Computed values

* CoFe in No. 65, at 8 GPa: PBEsol volume 10.5 Å³/atom; vs experiment: CoFe (Pm-3m) at ambient pressure: volume 11.66 Å³/atom (diffraction)
* WMoS2Se2 in P-3m1, +0.5% uniaxial strain along [1-100]: r2SCAN+D3(BJ) lattice constant a 3.245 Å, lattice constant c 25.40 Å, density 7.220 g/cm³, mean distance to the nearest neighbour 2.447 Å, shortest distance from Mo to its first shell of neighbours 2.408 Å, longest distance from Mo to its first shell of neighbours 2.523 Å
* B$_4$Si in No. 166: PBEsol volume 9.1 Å³/atom
* L12 AuCu$_3$ in No. 221, +1.6% biaxial strain in the (001) plane, other dimensions held: EAM (force field) energy relative to the unstrained cell 8.548 meV/atom, mean in-plane stress, positive in tension 6.286 GPa
* Cd$_2$Zn$_3$O$_5$ in No. 71, at 4 GPa: PET-OMAD-S (machine-learned potential) volume 11.2 Å³/atom
* InGaSb$_2$ in No. 156: LDA (remark: without LO-TO splitting) top optical phonon 215 cm-1
* GeO2 in Fm-3m, at 6 GPa: r2SCAN+D3(BJ) (remark: doubtful: it includes the strain energy of another functional's geometry) enthalpy relative to the P6222 structure 266.1 meV/atom
* SrHfO$_3$ (strontium hafnate) in No. 127, +1.5% uniaxial strain along [110]: r2SCAN energy relative to the unstrained cell 2.544 meV/atom, uniaxial stress, positive in tension 4.152 GPa
* CdCl2 in R-3m, +3% shear strain between [1-100] and [0001]: r2SCAN+D3(BJ) energy relative to the unstrained cell 0.499 meV/atom, shear stress 0.199 GPa
* Ba2SbTaO6 in P4/mmm: PBEsol density of states within about 0.2 eV of the Fermi level 0.119 states/eV per atom
* YScGaN$_3$ in No. 44: PBEsol lowest optical phonon at the zone centre (negative if imaginary) -163.7 cm⁻¹
* HgZnSe$_2$ in No. 156: Stillinger-Weber (force field) bulk modulus 59 GPa
* BaPd2As2 in P4/mmm: PBEsol energy of formation -0.78 eV/atom
* In$_3$PAsSb in No. 44: PBEsol elastic Debye temperature 231.3 K
* BaFe$_2$PbO$_6$ in No. 123: PBEsol volume 11.5 Å³/atom
* Na$_2$CuScF$_6$ in No. 225: PBE volume 14.8 Å³/atom
* Ni$_2$In$_3$ in No. 164, +2% biaxial strain in the (0001) plane: PBE strain normal to the (0001) plane -1.224 %
* LuAl$_3$O$_6$ in No. 146, +1.5% biaxial strain in the (11-20) plane: SevenNet-l3i5 (machine-learned potential) volume 9.9 Å³/atom
* ScInN$_2$ in No. 166, -0.8% biaxial strain in the (0001) plane: PBE energy relative to the unstrained cell 2.047 meV/atom, mean in-plane stress, positive in tension -3.368 GPa
* Ni3N4 in Fd-3m: PBEsol volume 8.8 Å³/atom
* Ca$_2$Sc$_2$CAs$_2$ in No. 187, +1.2% uniaxial strain along [0001]: PBEsol theoretical band gap 0.00 eV
* half-Heusler LuNiSb in No. 216: r2SCAN theoretical smallest direct gap 1.292 eV
* SnSi$_2$ in No. 119, -1.6% biaxial strain in the (110) plane: PET-MAD-S 1.6 (machine-learned potential) volume 24.3 Å³/atom
* WS$_2$ (tungsten disulfide), nanosheet, +1.6% biaxial strain in its plane: PET-OMat-S (machine-learned potential) energy relative to the unstrained cell 7.627 meV/atom, mean in-plane stress, positive in tension 2.543 N/m